Calculated properties

Formula & Space group & Case & Functional & Result & experiment \\
\hline
rock-salt CsBr & Fm-3m & - & PBE & crystal density 3.497 g/cm^3; mean nearest-neighbour distance 3.697 Å; cell length a 7.394 Å; average distance from the Cs site to its 6 nearest neighbors 3.697 Å & a = 7.23 Å (β, rock-salt); CsBr (phase not stated): density 4.44 g/cm³ (cubic) \\
perovskite rubidium trifluoromanganate & - & -2% biaxial strain in the (001) plane & PBEsol & crystal density 4.513 g/cm^3; mean nearest-neighbour distance 2.247 Å; smallest first-neighbour distance of rubidium 2.914 Å; longest center-to-vertex distance in the Rb coordination polyhedron 2.970 Å; strain along the (001) plane normal 1.656 % & unstrained RbMnF3 (Pm-3m): density 4.3 g/cm³ (298 K, X-ray density) \\
HfSi2O6 & #21 & - & PBEsol & crystal density 3.598 g/cm^3; mean nearest-neighbour distance 1.657 Å; cell length a 5.188 Å; b-axis length 9.831 Å; c lattice constant 5.983 Å; average distance from the Hf site to its 4 nearest neighbors 1.928 Å & - \\
mercury selenide HgSe2 & #205 & - & PBEsol & crystal density 7.902 g/cm^3; mean nearest-neighbour distance 2.522 Å; cell length a 6.705 Å; average distance from the Hg site to its 6 nearest neighbors 2.839 Å & - \\
strontium calcium titanium oxide SrCaTi2O6 & #123 & - & PBE & crystal density 4.425 g/cm^3; mean nearest-neighbour distance 2.110 Å; cell length a 3.914 Å; c lattice constant 7.824 Å; average distance from the Ti site to its 6 nearest neighbors 1.957 Å & - \\
Hg3Mg2SeTe4 & #44 & - & r²SCAN & crystal density 6.130 g/cm^3; mean nearest-neighbour distance 2.753 Å; cell length a 4.586 Å; b-axis length 22.76 Å; c lattice constant 6.436 Å; average distance from the Mg site to its 4 nearest neighbors 2.789 Å & - \\
HfSSe & #10 & - & r2SCAN+D3(BJ) & crystal density 6.715 g/cm^3; mean nearest-neighbour distance 2.583 Å; cell length a 6.083 Å; b-axis length 3.689 Å; c lattice constant 6.383 Å; interaxial angle β in the conventional cell 91.21 deg & - \\
Sr2CaHf3O9 & P4/mmm & - & r²SCAN & crystal density 7.154 g/cm^3; mean nearest-neighbour distance 2.218 Å; cell length a 4.106 Å; c lattice constant 12.32 Å; average distance from the Hf site to its 6 nearest neighbors 2.053 Å & - \\
Zn6SSe5 & #156 & - & PBEsol & crystal density 5.192 g/cm^3; mean nearest-neighbour distance 2.407 Å; cell length a 3.944 Å; c lattice constant 19.45 Å; average distance from the Zn site to its 4 nearest neighbors 2.421 Å & - \\
Zr-Ga compound Zr3Ga2 & #127 & - & PBE & crystal density 6.841 g/cm^3; mean nearest-neighbour distance 2.729 Å; cell length a 7.364 Å; c lattice constant 3.698 Å; mean radius of the first coordination shell around the zirconium site 2.879 Å & a = 7.349, c = 3.692 Å (U3Si2 type) \\
Li-Ag-Sn compound Li2AgSn & #216 & - & PBEsol & crystal density 5.866 g/cm^3; mean nearest-neighbour distance 2.806 Å; cell length a 6.481 Å; average distance from the Ag site to its 8 nearest neighbors 2.806 Å & a = 6.552 Å (Li2EX series) \\
tin(IV) oxide & #137 & - & r²SCAN & crystal density 7.318 g/cm^3; cell length a 3.549 Å; c lattice constant 5.429 Å & SnO2 (P42/mnm): density 7 g/cm³ (288 to 298 K) \\
YGa2N3 & Cmcm & - & PBE & crystal density 6.332 g/cm^3; mean nearest-neighbour distance 2.031 Å; cell length a 4.711 Å; b-axis length 12.72 Å; c lattice constant 4.734 Å; average distance from the Ga site to its 6 nearest neighbors 2.256 Å & - \\
tungsten(IV) oxide & #194 & - & rVV10 & crystal density 10.17 g/cm^3; mean nearest-neighbour distance 2.066 Å; cell length a 2.859 Å; c lattice constant 9.961 Å; average distance from the O site to its 3 nearest neighbors 2.066 Å & WO2 (P21/c): density 10.8 g/cm³ \\
B20 cobalt monosilicide & #198 & +1% biaxial strain in the (001) plane & PBEsol & crystal density 6.708 g/cm^3; mean nearest-neighbour distance 2.310 Å; smallest first-neighbour distance of silicon 2.310 Å; longest center-to-vertex distance in the Si coordination polyhedron 2.749 Å; strain along the (001) plane normal -0.760 % & unstrained CoSi (P213): density 6.57 g/cm³ \\
ReW3S4Se4 & #187 & - & PBE+D3(BJ) & crystal density 8.791 g/cm^3; mean nearest-neighbour distance 2.457 Å; cell length a 3.234 Å; c lattice constant 24.65 Å; average distance from the W site to its 6 nearest neighbors 2.492 Å & - \\
indium monoarsenide & #12 & - & PBEsol & crystal density 7.193 g/cm^3; mean nearest-neighbour distance 2.984 Å; cell length a 4.687 Å; b-axis length 3.696 Å; c lattice constant 5.080 Å; interaxial angle β in the conventional cell 95.39 deg & InAs (F-43m): density 5.67 g/cm³ \\
Pt-Cu compound PtCu & #221 & - & r²SCAN & crystal density 16.00 g/cm^3; mean nearest-neighbour distance 2.593 Å; cell length a 2.994 Å; smallest separation between any platinum atom and another atom 2.593 Å & PtCu (rhombohedral mineral, R-3m): density 15.63 g/cm³ (calculated from X-ray cell) \\
vanadium tungsten oxide VWO5 & #38 & - & PBE & crystal density 5.856 g/cm^3; mean nearest-neighbour distance 1.879 Å; cell length a 3.744 Å; b-axis length 3.777 Å; c lattice constant 12.62 Å; average distance from the V site to its 5 nearest neighbors 1.911 Å & - \\
SnMg2SiN4 & #40 & - & PBEsol & crystal density 4.267 g/cm^3; mean nearest-neighbour distance 1.868 Å; cell length a 6.664 Å; b-axis length 6.683 Å; c lattice constant 8.788 Å & - \\
hafnium tungsten niobium nitride HfWNbN3 & #44 & - & PBEsol & crystal density 12.89 g/cm^3; mean nearest-neighbour distance 2.156 Å; cell length a 3.068 Å; b-axis length 4.369 Å; c lattice constant 9.560 Å; average distance from the W site to its 6 nearest neighbors 2.213 Å & - \\
scandium yttrium aluminum nitride Sc3Y2AlN6 & #8 & - & PBEsol & crystal density 4.944 g/cm^3; mean nearest-neighbour distance 2.177 Å; cell length a 10.68 Å; b-axis length 3.241 Å; c lattice constant 9.065 Å; interaxial angle β in the conventional cell 114.8 deg & - \\
lead(II) titanate & #38 & - & PBEsol & crystal density 8.177 g/cm^3; mean nearest-neighbour distance 1.988 Å; cell length a 3.889 Å; b-axis length 5.581 Å; c lattice constant 5.672 Å & PbTiO3 (P4mm): density 7.9 g/cm³ (single crystal) \\
aluminium antimonide & #216 & +1% biaxial strain in the (001) plane & r²SCAN & crystal density 4.136 g/cm^3; mean nearest-neighbour distance 2.687 Å; smallest first-neighbour distance of antimony 2.687 Å; longest center-to-vertex distance in the Sb coordination polyhedron 2.687 Å; strain along the (001) plane normal -0.953 % & unstrained AlSb (F-43m): density 4.18 g/cm³ (solid at its melting point) \\